[evGW0@r2SCAN] orthorhombic bismuth triselenide in Pnma, -1.5% biaxial strain in the (001) plane: calculated bandgap = 1.50 eV [measured: unstrained Bi2Se3 (tetradymite, R-3m): band gap 0.27 eV (298 K)]
[TASK] Na3ReO4 in Imm2: calculated bandgap = 2.63 eV
[HSE06+D3(BJ)] Sn4S2Se5Te in P3m1: calculated bandgap = 0.00 eV
[HSE03] antimonyl iodide (SbOI) in P4/nmm: calculated bandgap = 1.79 eV
[DFT (r2SCAN)] SrBa2Te3 in P-3m1, on the lattice of SrPb2Te3: calculated bandgap = 1.62 eV
[hybrid DFT (HSE06)] Fe13Ge3 in Pm-3m, -0.75% biaxial strain in the (001) plane: calculated bandgap = 0.00 eV
[hybrid DFT (HSE06)] boron antimonide (BSb) in P42/mnm, +3.6% shear strain between [110] and [001]: calculated bandgap = 1.06 eV
[HSE06+D3(BJ)] C6Cl2N2S4 in P21/c, at 6 GPa: calculated bandgap = 0.78 eV
[RS-DDH] CH3N3O2S in P-1, at 1.5 GPa: calculated bandgap = 7.30 eV
[hybrid DFT (HSE06)] γ-tellurium(IV) oxide in P212121, -2% uniaxial strain along [001]: calculated bandgap = 4.20 eV [measured: unstrained TeO2 (P41212): band gap 3.58 eV (powder, 295 K, diffuse reflectance)]
[HSEsol] NbMoW4CN5 in Pm: calculated bandgap = 0.00 eV
[GW (G₀W₀@HSE06)] AgAuZnSiTe4 in I-4: calculated bandgap = 0.79 eV